At the r2SCAN+U level, Ni8CrGe7Te8O48 (space group #5) shows an average volume per atom of 11 Å³/atom. According to r²SCAN, ScTi8B18 (space group #191) has an average volume per atom of 9 Å³/atom. At the r²SCAN level, Mn10AlSi9N20 (space group P1) shows an average volume per atom of 11 Å³/atom. According to r²SCAN, AuSi7(P2O7)8 (space group #2) has an average volume per atom of 12 Å³/atom. At the r2SCAN+rVV10 level, Co2SbTe (space group #187) shows an average volume per atom of 18 Å³/atom. According to r²SCAN, NaCl-type magnesium telluride has an average volume per atom of 26 Å³/atom. Experiment gives MgTe (P63mc) a volume of 33.00 Å³/atom (diffraction). According to r2SCAN+U, CdMnTeO6 (space group P312) has an average volume per atom of 12 Å³/atom. At the r²SCAN level, Sc6HfNb5O24 (space group #2) shows an average volume per atom of 12 Å³/atom. At the r2SCAN+rVV10 level, trigonal Bi2Ge2Te5 shows an average volume per atom of 31 Å³/atom. According to r²SCAN, Li3Ti3V5Co8Si8 (space group R3m) has an average volume per atom of 12 Å³/atom. At the r²SCAN level, Sc3Fe5Co (space group P-3m1) shows an average volume per atom of 14 Å³/atom. According to LDA, Mg5Rh2Pd (space group #71) has an average volume per atom of 15 Å³/atom.